Relaxed structures from a DFT study of Ag on Te's site in TeO2 (P41212)

They can include metastable forms and reference structures, such as a clean host or a free molecule. Learned potentials proposed many of the starting structures, and made any amorphous part.

A periodic cell (1 Ag, 32 O and 15 Te atoms, charge -3), relaxed in r2SCAN with forces of up to 0.20 eV/Å left:
48
Lattice="-9.6885 0 0 0 -9.6885 0 -4.8443 -4.8443 7.7035" pbc="T T T"
Te -9.526 -4.761 0.018
Te -4.663 -4.668 0.011
Ag -0.138 -0.14 0.004
O -7.87 -1.318 0.427
O -3.003 -1.041 0.544
O -8.147 -6.147 0.556
O -3.071 -5.924 0.578
O -4.211 -8.332 1.353
O -4.123 -3.474 1.363
O -8.95 -3.676 1.457
O -9.12 -8.421 1.857
Te -2.509 -7.151 1.896
Te -7.395 -2.318 1.893
Te -2.481 -2.195 1.938
Te -7.631 -7.323 1.998
O -10.789 -5.602 2.41
O -6.032 -5.458 2.378
O -6.1 -10.312 2.458
O -11.003 -10.323 2.554
O -8.56 -11.453 3.271
O -3.699 -11.432 3.319
O -3.578 -6.549 3.328
O -8.367 -6.472 3.553
Te -4.963 -4.932 3.804
Te -9.779 -9.808 3.921
Te -4.965 -9.812 3.862
Te -9.774 -4.932 3.86
O -11.31 -3.524 4.165
O -6.577 -8.548 4.405
O -11.387 -8.431 4.396
O -6.605 -3.722 4.449
O -5.475 -6.159 5.172
O -5.468 -10.953 5.26
O -10.296 -10.88 5.347
O -10.445 -5.95 5.308
Te -12.161 -12.478 5.718
Te -7.162 -12.24 5.823
Te -11.992 -7.354 5.824
Te -7.033 -7.328 5.783
O -13.264 -4.275 5.859
O -8.517 -4.109 6.261
O -13.18 -9.059 6.363
O -8.318 -8.969 6.361
O -10.77 -7.916 7.146
O -10.991 -12.996 7.164
O -5.882 -7.848 7.179
O -6.163 -12.714 7.291
Te -9.602 -14.369 7.701

A periodic cell (1 Ag, 64 O and 31 Te atoms, charge -3), relaxed in r2SCAN:
96
Lattice="0 9.6885 -7.7035 9.6885 0 -7.7035 -9.6885 0 -7.7035" pbc="T T T"
O -1.307 9.02 -20.674
O 1.146 7.96 -19.839
Te -0.081 9.556 -19.358
O -1.712 5.981 -18.747
O -0.698 8.394 -17.9
O 4.113 8.419 -17.862
Te 2.525 7.062 -17.321
Te -2.205 7.171 -17.346
O 1.295 5.441 -16.753
O -3.506 5.491 -16.793
O -1.098 6.649 -15.921
O 3.688 6.593 -15.911
Te 0.118 4.93 -15.36
Te -4.669 5.02 -15.407
Te 4.966 4.968 -15.406
Ag 9.556 9.555 -15.404
O -7.878 8.363 -15
O 1.72 8.5 -14.875
O 6.572 8.536 -14.894
O -3.04 8.586 -14.891
O 1.502 3.501 -14.842
O -3.089 3.752 -14.819
O 0.71 6.048 -13.958
O 5.543 6.114 -14.021
O -4.197 6.179 -14.017
O 0.621 1.181 -13.484
Te -2.517 2.534 -13.512
Te -7.385 7.371 -13.539
Te 2.287 7.395 -13.454
Te 7.124 7.406 -13.484
Te -2.521 7.481 -13.462
Te 2.071 2.367 -13.41
O -1.171 4.109 -12.952
O 3.61 4.289 -13.041
O -6.129 9.008 -12.991
O 3.611 9.015 -13.005
O -6.093 4.098 -12.917
O -1.302 8.992 -12.908
O -3.631 3.089 -12.07
O 5.959 3.086 -12.093
O 5.992 7.89 -12.066
O -3.712 7.978 -12.065
O 1.186 7.938 -12.047
O 1.291 3.259 -11.892
Te 4.649 4.759 -11.598
Te -5.013 9.53 -11.566
Te 4.713 9.592 -11.585
Te -4.93 4.652 -11.512
Te -0.1 4.716 -11.523
Te 9.528 4.678 -11.541
Te -0.136 9.609 -11.454
O -6.43 1.295 -11.216
O -1.753 1.194 -11.064
O 3.033 1.165 -11.06
O -6.603 5.966 -11.018
O -1.799 6 -11.041
O 3.09 6.062 -11.035
O 4.094 3.592 -10.195
O 4.106 8.525 -10.152
O -5.407 3.617 -10.067
O -0.677 3.618 -10.101
O 9.008 3.566 -10.112
O -0.673 8.387 -10.135
Te -7.321 2.07 -9.695
Te -2.295 2.291 -9.653
Te 2.556 2.313 -9.644
Te 7.372 2.303 -9.565
Te -2.285 7.129 -9.621
Te 2.534 7.175 -9.592
O 6.063 0.635 -9.164
O -3.636 0.71 -9.148
O 1.284 0.655 -9.086
O -3.572 5.544 -9.084
O 1.293 5.526 -9.065
O -6.183 1.504 -8.266
O 3.717 1.764 -8.256
O 3.756 6.603 -8.289
O -1.186 1.725 -8.235
O -1.151 6.578 -8.213
O 8.368 1.809 -8.108
Te -4.755 0.117 -7.749
Te 0.137 0.138 -7.703
Te 4.965 0.14 -7.725
Te 0.138 4.968 -7.68
O -3.099 3.686 -7.197
O 1.76 3.716 -7.151
O -4.246 1.29 -6.352
O 0.657 1.284 -6.317
O 5.522 1.292 -6.337
O 0.633 6.062 -6.238
Te -2.628 2.526 -5.786
Te 2.309 2.558 -5.761
O -1.275 4.114 -5.242
O 1.163 3.037 -4.345
O -1.729 1.152 -3.27
O 1.185 0.616 -1.92

The host's own cell (TeO2), relaxed in HSE06 with the lattice held:
{"group": "P4_12_12", "cell": {"a": 4.844, "c": 7.703}, "sites": [["O", "8b", 0.1417, 0.2626, 0.1828], ["Te", "4a", 0.0329, 0.0329, 0]]}

A periodic cell (1 Ag, 32 O and 15 Te atoms, charge +1), relaxed in HSE06 with forces of up to 0.18 eV/Å left:
48
Lattice="-9.6885 0 0 0 -9.6885 0 -4.8443 -4.8443 7.7035" pbc="T T T"
Te -9.485 -4.754 0.031
Te -4.729 -4.728 0.002
O -7.87 -1.238 0.342
O -3.066 -5.878 0.508
O -3.354 -1.221 0.483
O -8.084 -6.195 0.826
O -4.245 -8.248 1.315
O -8.987 -3.584 1.409
O -4.249 -3.651 1.468
Te -2.58 -7.042 1.87
Te -2.712 -2.321 1.855
Te -7.499 -2.193 1.858
Te -7.375 -7.144 2.246
O -1.582 -10.287 2.342
O -6.157 -10.347 2.429
O -10.75 -5.665 2.392
O -9.088 -8.704 2.475
O -5.968 -5.655 2.557
O -8.712 -11.259 3.245
O -3.781 -11.496 3.319
O -3.546 -6.272 3.374
Te -10.02 -9.845 3.587
O -8.298 -6.425 3.697
Te -5.046 -9.888 3.853
Te -9.8 -4.956 3.853
O -11.285 -3.459 4.001
Te -4.999 -5.171 4.121
O -11.143 -8.397 4.337
O -6.645 -8.618 4.388
O -6.405 -3.86 4.45
O -10.494 -10.819 5.148
O -3.86 -4.241 5.242
O -5.508 -10.996 5.28
O -10.505 -5.912 5.309
O -5.445 -6.417 5.366
Te -11.999 -12.225 5.455
Te -7.035 -12.343 5.847
Te -11.891 -7.427 5.838
Te -7.165 -7.556 5.855
O -8.489 -9.092 6.244
O -8.425 -4.144 6.297
O -13.096 -9.089 6.389
O -11.05 -12.942 6.872
O -6.06 -8.193 7.223
O -10.723 -7.916 7.198
O -6.079 -12.716 7.361
Te -9.596 -14.33 7.675
Ag -14.151 -14.156 7.695

A periodic cell (1 Ag, 32 O and 15 Te atoms, net moment 1 μB), relaxed in HSE06 with forces of up to 0.19 eV/Å left:
48
Lattice="-9.6885 0 0 0 -9.6885 0 -4.8443 -4.8443 7.7035" pbc="T T T"
Te -4.723 -9.516 0
Ag -9.246 -9.243 0.008
O -7.883 -1.122 0.358
O -3.253 -1.199 0.504
O -3.103 -5.936 0.552
O -8.114 -6.176 0.733
O -4.231 -8.322 1.372
O -8.962 -3.56 1.364
O -4.241 -3.603 1.422
Te -7.459 -2.176 1.821
Te -2.571 -7.085 1.927
Te -2.654 -2.308 1.89
O -9.149 -8.782 2.115
Te -7.363 -7.098 2.168
O -11.174 -10.376 2.405
O -6.132 -10.342 2.433
O -10.801 -5.625 2.393
O -6.075 -5.664 2.565
O -8.613 -11.336 3.232
O -3.766 -11.491 3.329
O -3.565 -6.455 3.406
Te -9.896 -9.818 3.611
O -8.443 -6.544 3.6
Te -5.019 -9.866 3.852
Te -9.822 -4.977 3.851
Te -4.959 -5.035 4.095
O -11.395 -3.602 4.102
O -11.289 -8.409 4.295
O -6.632 -8.593 4.373
O -6.488 -3.765 4.478
O -10.515 -10.92 5.141
O -5.503 -10.97 5.276
O -5.519 -6.309 5.305
O -10.47 -5.956 5.31
Te -11.962 -12.225 5.54
O -3.919 -4.285 5.604
Te -7.141 -7.488 5.815
Te -11.927 -7.416 5.774
Te -7.023 -12.303 5.888
O -13.163 -9.076 6.33
O -8.438 -9.075 6.279
O -8.405 -4.122 6.341
O -11.025 -12.963 6.971
O -10.778 -7.946 7.148
O -6.032 -8.089 7.199
O -5.971 -12.725 7.352
Te -14.356 -9.564 7.702
Te -9.554 -9.556 7.697

A periodic cell (1 Ag, 32 O and 15 Te atoms, charge -1), relaxed in HSE06 with forces of up to 0.23 eV/Å left:
48
Lattice="-9.6885 0 0 0 -9.6885 0 -4.8443 -4.8443 7.7035" pbc="T T T"
Ag -9.12 -9.12 0
Te -9.541 -4.704 0.02
Te -4.681 -4.68 0
O -7.894 -1.04 0.401
O -3.092 -5.989 0.521
O -3.125 -1.122 0.531
O -8.176 -6.186 0.648
O -4.215 -8.357 1.357
O -8.957 -3.555 1.38
O -4.157 -3.571 1.399
Te -7.452 -2.15 1.844
O -9.091 -8.56 1.932
Te -2.57 -7.145 1.899
Te -2.553 -2.228 1.926
Te -7.517 -7.215 2.082
O -6.098 -10.324 2.439
O -10.836 -5.618 2.404
O -11.044 -10.364 2.5
O -6.154 -5.593 2.472
O -8.536 -11.383 3.285
O -3.725 -11.44 3.32
O -3.633 -6.567 3.32
O -8.471 -6.561 3.564
Te -9.856 -9.836 3.848
Te -4.985 -9.829 3.853
Te -9.835 -4.99 3.853
Te -4.991 -5.012 3.857
O -11.407 -3.627 4.139
O -6.597 -8.57 4.384
O -11.412 -8.479 4.385
O -6.538 -3.692 4.419
O -10.438 -10.999 5.232
O -5.519 -6.201 5.204
O -5.48 -10.942 5.266
O -10.462 -5.992 5.301
Te -12.059 -12.362 5.622
Te -11.99 -7.414 5.804
Te -7.072 -7.396 5.777
O -3.717 -4.247 5.771
Te -6.993 -12.295 5.86
O -13.202 -9.058 6.348
O -8.417 -8.999 6.306
O -8.399 -4.112 6.323
O -11.032 -13.02 7.057
O -5.967 -7.968 7.173
O -10.835 -7.937 7.184
O -5.884 -12.737 7.303
Te -9.547 -14.382 7.683

A periodic cell (1 Ag, 32 O and 15 Te atoms, charge -2, net moment 1 μB), relaxed in HSE06 with forces of up to 0.13 eV/Å left:
48
Lattice="-9.6885 0 0 0 -9.6885 0 -4.8443 -4.8443 7.7035" pbc="T T T"
Te -9.543 -4.722 0.016
O -7.925 -1.181 0.44
O -3.094 -5.977 0.525
O -3.084 -1.084 0.527
O -8.177 -6.15 0.607
O -4.216 -8.356 1.347
O -8.973 -3.61 1.411
O -4.132 -3.531 1.372
O -9.098 -8.428 1.929
Te -2.561 -7.146 1.89
Te -7.442 -2.235 1.874
Te -2.524 -2.193 1.922
Te -7.589 -7.25 2.041
O -6.123 -10.329 2.448
O -10.827 -5.616 2.408
O -6.11 -5.519 2.401
O -11.02 -10.343 2.525
O -8.561 -11.42 3.283
O -3.721 -11.426 3.302
O -3.627 -6.571 3.306
O -8.413 -6.496 3.562
Te -4.997 -9.833 3.849
Te -9.822 -4.967 3.849
Te -5.006 -4.981 3.792
Te -9.834 -9.844 3.905
O -11.355 -3.564 4.135
O -6.592 -8.56 4.395
O -11.427 -8.466 4.39
O -6.585 -3.712 4.415
O -5.492 -10.962 5.247
O -5.505 -6.171 5.168
O -10.372 -10.95 5.293
O -10.469 -5.978 5.287
Te -12.106 -12.425 5.655
Te -7.089 -12.278 5.821
Te -12.001 -7.397 5.803
Te -7.046 -7.359 5.772
O -13.288 -4.242 5.769
O -13.214 -9.05 6.346
O -8.388 -8.963 6.322
O -8.466 -4.119 6.283
O -11.007 -13.015 7.089
O -10.836 -7.931 7.171
O -5.94 -7.919 7.169
O -6.038 -12.759 7.258
Te -9.576 -14.377 7.68
Ag -14.108 -14.096 7.702
Te -9.518 -9.507 7.699

A periodic cell (1 Ag, 32 O and 15 Te atoms, charge -3), relaxed in HSE06 with forces of up to 0.20 eV/Å left:
48
Lattice="-9.6885 0 0 0 -9.6885 0 -4.8443 -4.8443 7.7035" pbc="T T T"
Te -9.508 -4.744 0.017
Te -4.656 -4.655 0.001
Ag -0.152 -0.152 0.001
O -7.859 -1.323 0.426
O -8.139 -6.125 0.545
O -3.089 -5.942 0.548
O -3.024 -1.062 0.535
O -4.191 -8.352 1.353
O -8.949 -3.666 1.443
O -4.103 -3.497 1.36
O -9.068 -8.435 1.804
Te -2.538 -7.134 1.885
Te -7.409 -2.301 1.889
Te -2.507 -2.187 1.937
Te -7.641 -7.307 1.977
O -10.81 -5.599 2.405
O -6.03 -5.435 2.375
O -6.105 -10.326 2.455
O -11.018 -10.334 2.552
O -8.567 -11.432 3.258
O -3.718 -11.425 3.303
O -3.593 -6.545 3.308
O -8.4 -6.475 3.517
Te -4.987 -4.945 3.805
Te -9.79 -9.832 3.9
Te -4.983 -9.826 3.854
Te -9.799 -4.953 3.853
O -11.322 -3.556 4.185
O -6.582 -8.563 4.402
O -11.389 -8.438 4.397
O -6.588 -3.723 4.446
O -5.491 -6.174 5.152
O -5.482 -10.951 5.251
O -10.28 -10.874 5.329
O -10.443 -5.966 5.299
Te -12.149 -12.489 5.727
Te -7.146 -12.254 5.816
Te -11.979 -7.38 5.818
Te -7.031 -7.352 5.768
O -13.282 -4.223 5.9
O -8.344 -8.947 6.344
O -8.51 -4.106 6.26
O -13.197 -9.034 6.351
O -10.97 -12.984 7.159
O -10.788 -7.933 7.156
O -5.909 -7.868 7.171
O -6.168 -12.703 7.278
Te -9.588 -14.35 7.686

A periodic cell (1 Ag, 32 O and 15 Te atoms, charge -1), relaxed in HSE06 with forces of up to 0.28 eV/Å left:
48
Lattice="-9.6885 0 0 0 -9.6885 0 -4.8443 -4.8443 7.7035" pbc="T T T"
Ag -9.248 -9.248 -0.001
Te -9.528 -4.733 0.02
Te -4.66 -4.659 0
O -7.901 -1.181 0.396
O -3.094 -5.958 0.536
O -3.143 -1.116 0.523
O -8.174 -6.193 0.671
O -4.231 -8.333 1.348
O -8.955 -3.612 1.407
O -4.153 -3.548 1.407
Te -2.571 -7.129 1.902
Te -7.451 -2.214 1.851
Te -2.551 -2.219 1.91
O -8.967 -8.594 2.018
Te -7.502 -7.211 2.104
O -11.038 -10.315 2.431
O -6.098 -10.348 2.44
O -10.816 -5.631 2.404
O -6.092 -5.635 2.513
O -8.575 -11.38 3.261
O -3.686 -11.431 3.338
O -3.601 -6.537 3.352
O -8.432 -6.534 3.59
Te -9.852 -9.826 3.785
Te -4.996 -9.84 3.853
Te -9.825 -4.981 3.853
Te -4.982 -5.008 3.921
O -11.377 -3.587 4.113
O -6.587 -8.531 4.366
O -11.384 -8.446 4.352
O -6.536 -3.731 4.443
O -10.479 -10.937 5.191
O -5.504 -10.942 5.264
O -5.471 -6.193 5.274
O -10.475 -5.972 5.301
Te -12.054 -12.346 5.599
O -3.751 -4.122 5.684
Te -11.974 -7.414 5.802
Te -7.064 -7.395 5.794
Te -7.058 -12.295 5.853
O -8.393 -8.996 6.298
O -8.456 -4.11 6.297
O -13.179 -9.075 6.356
O -11.039 -13.019 7.034
O -5.961 -7.986 7.181
O -10.803 -7.938 7.168
O -6.026 -12.745 7.309
Te -9.577 -14.371 7.685

The host's own cell (TeO2), relaxed in DD-RSH-CAM with the lattice held:
{"group": "P4_12_12", "cell": {"a": 4.844, "c": 7.703}, "sites": [["O", "8b", 0.1439, 0.2683, 0.1792], ["Te", "4a", 0.038, 0.038, 0]]}

A periodic cell (1 Ag, 32 O and 15 Te atoms, charge +1), relaxed in DD-RSH-CAM with forces of up to 0.18 eV/Å left:
48
Lattice="-9.6885 0 0 0 -9.6885 0 -4.8443 -4.8443 7.7035" pbc="T T T"
Te -9.448 -4.753 0.034
Te -4.703 -4.702 0
O -7.878 -1.272 0.37
O -3.378 -1.156 0.508
O -3.073 -5.835 0.551
O -8.081 -6.179 0.881
O -4.251 -8.194 1.266
O -8.982 -3.596 1.406
O -4.237 -3.603 1.425
Te -2.747 -2.276 1.838
Te -2.606 -7.014 1.873
Te -7.532 -2.197 1.881
O -1.612 -10.268 2.349
Te -7.368 -7.107 2.284
O -10.769 -5.686 2.421
O -6.201 -10.364 2.466
O -9.087 -8.685 2.566
O -5.971 -5.637 2.605
O -8.777 -11.243 3.195
O -3.797 -11.476 3.285
O -3.582 -6.272 3.349
Te -10.051 -9.842 3.567
O -8.297 -6.41 3.709
Te -5.073 -9.918 3.852
Te -9.823 -4.978 3.852
O -11.262 -3.455 3.99
Te -4.996 -5.201 4.142
O -6.625 -8.635 4.42
O -11.133 -8.431 4.359
O -6.396 -3.928 4.507
O -10.48 -10.819 5.104
O -3.84 -4.24 5.15
O -5.521 -11.042 5.241
O -10.529 -5.929 5.279
Te -11.959 -12.218 5.417
O -5.422 -6.452 5.359
Te -7.037 -12.378 5.828
Te -11.863 -7.452 5.833
Te -7.122 -7.59 5.869
O -8.446 -9.081 6.278
O -8.441 -4.134 6.299
O -13.042 -9.091 6.439
O -11.033 -12.936 6.818
O -6.002 -8.222 7.197
O -10.679 -7.92 7.152
O -6.113 -12.723 7.337
Te -9.595 -14.291 7.672
Ag -14.178 -14.182 7.702

A periodic cell (1 Ag, 32 O and 15 Te atoms, net moment 1 μB), relaxed in DD-RSH-CAM with forces of up to 0.18 eV/Å left:
48
Lattice="-9.6885 0 0 0 -9.6885 0 -4.8443 -4.8443 7.7035" pbc="T T T"
Te -4.71 -9.478 0.014
Ag -9.28 -9.28 0.006
O -7.91 -1.131 0.376
O -3.114 -5.899 0.599
O -3.274 -1.149 0.56
O -8.061 -6.085 0.741
O -8.982 -3.537 1.339
O -4.228 -8.28 1.354
O -4.253 -3.57 1.39
Te -7.5 -2.176 1.817
Te -2.593 -7.042 1.944
Te -2.706 -2.292 1.899
O -9.226 -8.8 2.097
Te -7.32 -7.01 2.156
O -6.16 -10.38 2.447
O -10.833 -5.621 2.432
O -11.228 -10.417 2.475
O -6.05 -5.638 2.566
O -8.658 -11.32 3.194
O -3.804 -11.503 3.325
O -3.587 -6.417 3.404
O -8.432 -6.506 3.547
Te -9.903 -9.802 3.561
Te -5.066 -9.912 3.852
Te -9.83 -4.986 3.851
Te -4.951 -5.051 4.147
O -11.352 -3.587 4.152
O -11.263 -8.432 4.301
O -6.649 -8.64 4.378
O -6.472 -3.811 4.516
O -10.487 -10.897 5.14
O -5.566 -6.373 5.237
O -5.536 -11 5.262
O -10.464 -5.99 5.269
Te -11.862 -12.172 5.546
O -3.943 -4.372 5.609
Te -7.131 -7.546 5.804
Te -11.888 -7.438 5.76
Te -7.021 -12.343 5.893
O -8.412 -9.094 6.311
O -13.125 -9.068 6.35
O -8.381 -4.136 6.367
O -10.936 -12.911 6.961
O -5.993 -8.115 7.146
O -10.743 -7.959 7.104
O -5.976 -12.753 7.334
Te -14.321 -9.552 7.691
Te -9.54 -9.54 7.701

A periodic cell (1 Ag, 32 O and 15 Te atoms, charge -1), relaxed in DD-RSH-CAM with forces of up to 0.19 eV/Å left:
48
Lattice="-9.6885 0 0 0 -9.6885 0 -4.8443 -4.8443 7.7035" pbc="T T T"
Ag -9.099 -9.099 0
Te -9.513 -4.673 0.022
Te -4.659 -4.658 0
O -7.897 -0.995 0.431
O -3.109 -5.96 0.56
O -3.125 -1.087 0.557
O -8.185 -6.141 0.686
O -4.211 -8.336 1.331
O -8.947 -3.518 1.349
O -4.145 -3.533 1.366
Te -7.466 -2.115 1.837
O -9.104 -8.524 1.892
Te -2.597 -7.123 1.904
Te -2.575 -2.201 1.924
Te -7.566 -7.211 2.08
O -10.872 -5.636 2.432
O -11.062 -10.366 2.509
O -6.125 -10.328 2.472
O -6.176 -5.603 2.516
O -8.574 -11.351 3.233
O -3.742 -11.42 3.288
O -3.664 -6.583 3.306
O -8.507 -6.569 3.544
Te -9.895 -9.86 3.852
Te -5 -9.844 3.852
Te -5.016 -5.051 3.853
Te -9.865 -5.021 3.853
O -11.414 -3.663 4.16
O -6.576 -8.586 4.416
O -11.427 -8.509 4.399
O -6.507 -3.73 4.472
O -10.447 -11.021 5.188
O -5.484 -10.97 5.232
O -5.522 -6.218 5.195
O -10.48 -6.028 5.273
Te -12.057 -12.408 5.623
Te -11.968 -7.442 5.8
Te -7.046 -7.419 5.779
O -3.681 -4.26 5.812
Te -6.96 -12.31 5.867
O -8.378 -8.989 6.338
O -13.181 -9.055 6.373
O -8.363 -4.101 6.356
O -10.987 -13.029 7.017
O -10.805 -7.953 7.145
O -5.932 -7.97 7.147
O -5.839 -12.74 7.273
Te -9.518 -14.358 7.682

A periodic cell (1 Ag, 32 O and 15 Te atoms, charge -2, net moment 1 μB), relaxed in DD-RSH-CAM with forces of up to 0.10 eV/Å left:
48
Lattice="-9.6885 0 0 0 -9.6885 0 -4.8443 -4.8443 7.7035" pbc="T T T"
Te -9.52 -4.695 0.014
O -7.94 -1.165 0.466
O -8.191 -6.103 0.64
O -3.1 -5.945 0.561
O -3.081 -1.052 0.559
O -4.204 -8.329 1.316
O -4.12 -3.499 1.345
O -8.971 -3.584 1.39
O -9.105 -8.396 1.889
Te -2.583 -7.119 1.897
Te -7.472 -2.216 1.879
Te -2.545 -2.169 1.923
Te -7.638 -7.235 2.031
O -10.854 -5.627 2.433
O -6.116 -5.514 2.426
O -11.038 -10.355 2.546
O -6.154 -10.344 2.477
O -8.595 -11.402 3.254
O -3.738 -11.409 3.277
O -3.648 -6.564 3.29
O -8.442 -6.488 3.537
Te -5.025 -9.86 3.848
Te -9.845 -4.992 3.848
Te -5.025 -4.999 3.796
Te -9.852 -9.861 3.899
O -11.345 -3.593 4.16
O -6.575 -8.576 4.42
O -11.418 -8.487 4.406
O -6.567 -3.745 4.442
O -5.518 -6.188 5.147
O -5.509 -10.992 5.217
O -10.367 -10.955 5.267
O -10.48 -6.004 5.261
Te -12.091 -12.472 5.664
Te -7.069 -12.309 5.814
Te -11.974 -7.42 5.797
Te -7.023 -7.38 5.772
O -13.254 -4.25 5.808
O -8.44 -4.118 6.305
O -13.187 -9.039 6.378
O -8.356 -8.953 6.35
O -10.959 -13.028 7.055
O -10.802 -7.936 7.136
O -5.909 -7.917 7.139
O -6.021 -12.774 7.231
Te -9.549 -14.354 7.683
Ag -14.129 -14.118 7.701
Te -9.491 -9.48 7.7

A periodic cell (1 Ag, 32 O and 15 Te atoms, charge -3), relaxed in DD-RSH-CAM with forces of up to 0.10 eV/Å left:
48
Lattice="-9.6885 0 0 0 -9.6885 0 -4.8443 -4.8443 7.7035" pbc="T T T"
Te -9.49 -4.724 0.017
Te -4.63 -4.629 0
Ag -0.116 -0.116 0.001
O -7.853 -1.33 0.453
O -8.15 -6.085 0.585
O -3.099 -5.917 0.578
O -3.031 -1.045 0.565
O -4.175 -8.329 1.322
O -4.095 -3.475 1.337
O -8.95 -3.644 1.419
O -9.077 -8.404 1.785
Te -2.557 -7.105 1.89
Te -7.424 -2.298 1.903
Te -2.531 -2.17 1.937
Te -7.674 -7.281 1.977
O -10.84 -5.6 2.435
O -6.034 -5.436 2.408
O -6.133 -10.346 2.481
O -11.04 -10.351 2.578
O -8.597 -11.417 3.228
O -3.738 -11.411 3.277
O -3.616 -6.539 3.288
O -8.428 -6.464 3.489
Te -4.999 -4.96 3.818
Te -5.012 -9.857 3.853
Te -9.803 -9.842 3.886
Te -9.82 -4.976 3.852
O -11.31 -3.585 4.216
O -6.566 -8.582 4.428
O -11.382 -8.461 4.416
O -6.572 -3.753 4.477
O -5.506 -6.197 5.127
O -5.503 -10.977 5.224
O -10.279 -10.878 5.295
O -10.445 -5.996 5.269
Te -12.127 -12.515 5.728
Te -7.143 -12.269 5.801
Te -11.949 -7.401 5.814
Te -7.015 -7.375 5.768
O -13.25 -4.231 5.918
O -8.489 -4.106 6.286
O -13.175 -9.018 6.381
O -8.32 -8.939 6.367
O -10.929 -12.996 7.118
O -10.762 -7.943 7.127
O -5.891 -7.876 7.14
O -6.175 -12.697 7.251
Te -9.568 -14.336 7.689

A periodic cell (1 Ag, 32 O and 15 Te atoms, charge -1), relaxed in DD-RSH-CAM with forces of up to 0.12 eV/Å left:
48
Lattice="-9.6885 0 0 0 -9.6885 0 -4.8443 -4.8443 7.7035" pbc="T T T"
Ag -9.239 -9.239 0
Te -9.503 -4.708 0.019
Te -4.644 -4.643 0.001
O -7.91 -1.164 0.425
O -3.149 -1.081 0.55
O -3.104 -5.928 0.574
O -8.184 -6.155 0.709
O -4.223 -8.307 1.316
O -8.954 -3.586 1.383
O -4.138 -3.516 1.371
Te -2.595 -7.106 1.907
Te -7.47 -2.2 1.856
Te -2.575 -2.193 1.908
O -8.976 -8.562 2.016
Te -7.532 -7.197 2.107
O -11.059 -10.319 2.448
O -10.843 -5.643 2.433
O -6.13 -10.357 2.472
O -6.1 -5.646 2.556
O -8.616 -11.352 3.216
O -3.707 -11.415 3.305
O -3.625 -6.541 3.334
O -8.453 -6.529 3.572
Te -9.88 -9.836 3.782
Te -5.016 -9.86 3.852
Te -9.846 -5.002 3.852
Te -4.992 -5.037 3.925
O -11.373 -3.609 4.132
O -6.571 -8.552 4.399
O -11.388 -8.47 4.37
O -6.507 -3.771 4.489
O -10.491 -10.946 5.149
O -5.512 -10.974 5.232
O -5.474 -6.216 5.258
O -10.487 -5.999 5.271
Te -12.04 -12.374 5.596
O -3.721 -4.13 5.684
Te -7.044 -12.313 5.848
Te -11.951 -7.439 5.797
Te -7.038 -7.42 5.797
O -8.361 -8.982 6.334
O -8.431 -4.109 6.322
O -13.153 -9.067 6.388
O -11.001 -13.03 6.994
O -10.774 -7.948 7.131
O -5.927 -7.993 7.155
O -6.008 -12.754 7.279
Te -9.553 -14.347 7.686

A periodic cell (32 O and 16 Te atoms), relaxed in HSE06 with forces of up to 0.16 eV/Å left:
48
Lattice="-9.6885 0 0 0 -9.6885 0 -4.8443 -4.8443 7.7035" pbc="T T T"
Te -9.487 -9.491 0
Te -4.648 -9.504 0.002
Te -4.654 -4.659 0
O -7.931 -5.969 0.518
O -3.093 -5.984 0.512
O -7.922 -1.125 0.5
O -3.085 -1.126 0.522
O -8.944 -8.391 1.413
O -4.12 -8.394 1.416
O -8.96 -3.535 1.397
O -4.116 -3.541 1.401
Te -7.391 -7.078 1.926
Te -2.555 -7.091 1.923
Te -7.394 -2.237 1.911
Te -2.546 -2.237 1.931
O -10.935 -10.338 2.447
O -6.082 -10.341 2.442
O -10.921 -5.494 2.436
O -6.091 -5.486 2.451
O -8.509 -11.399 3.321
O -3.667 -11.408 3.337
O -8.506 -6.564 3.336
O -3.659 -6.553 3.331
Te -9.805 -9.826 3.852
Te -4.967 -9.817 3.851
Te -9.817 -4.979 3.851
Te -4.976 -4.968 3.852
O -11.392 -8.511 4.372
O -6.559 -8.518 4.365
O -11.401 -3.668 4.366
O -6.548 -3.671 4.384
O -10.324 -10.941 5.253
O -5.491 -10.932 5.26
O -10.333 -6.083 5.266
O -5.487 -6.098 5.256
Te -11.915 -12.242 5.776
Te -7.077 -12.243 5.791
Te -11.93 -7.405 5.779
Te -7.076 -7.397 5.771
O -13.232 -8.97 6.287
O -8.381 -8.965 6.301
O -13.231 -4.105 6.289
O -8.373 -4.121 6.307
O -10.808 -12.781 7.185
O -5.964 -12.769 7.203
O -10.823 -7.942 7.191
O -5.966 -7.936 7.182
Te -14.343 -9.498 7.702

A periodic cell (32 O and 16 Te atoms), relaxed in DD-RSH-CAM with forces of up to 0.13 eV/Å left:
48
Lattice="-9.6885 0 0 0 -9.6885 0 -4.8443 -4.8443 7.7035" pbc="T T T"
Te -9.477 -9.48 0
Te -4.629 -9.486 0.006
Te -4.631 -4.634 0
O -3.104 -5.955 0.54
O -7.951 -5.946 0.546
O -7.938 -1.1 0.539
O -3.102 -1.105 0.55
O -8.953 -8.367 1.381
O -4.114 -8.369 1.388
O -8.955 -3.512 1.369
O -4.111 -3.524 1.383
Te -7.427 -7.06 1.925
Te -2.586 -7.066 1.927
Te -7.421 -2.218 1.919
Te -2.578 -2.218 1.933
O -10.967 -10.36 2.476
O -6.116 -10.355 2.469
O -10.954 -5.513 2.466
O -6.128 -5.502 2.475
O -8.543 -11.393 3.296
O -3.7 -11.399 3.311
O -8.542 -6.558 3.311
O -3.698 -6.552 3.306
Te -9.838 -9.853 3.852
Te -5.003 -9.851 3.852
Te -9.845 -5.005 3.852
Te -5.006 -4.997 3.853
O -11.393 -8.546 4.399
O -6.552 -8.548 4.394
O -11.398 -3.701 4.394
O -6.546 -3.703 4.409
O -10.343 -10.975 5.23
O -5.508 -10.964 5.235
O -10.354 -6.114 5.238
O -5.512 -6.127 5.229
Te -11.901 -12.275 5.779
Te -7.059 -12.269 5.785
Te -11.907 -7.434 5.777
Te -7.059 -7.426 5.771
O -13.21 -8.962 6.316
O -8.365 -8.959 6.321
O -13.208 -4.112 6.323
O -8.352 -4.114 6.336
O -10.786 -12.798 7.158
O -5.94 -12.784 7.166
O -10.797 -7.952 7.165
O -5.947 -7.95 7.155
Te -14.327 -9.477 7.699
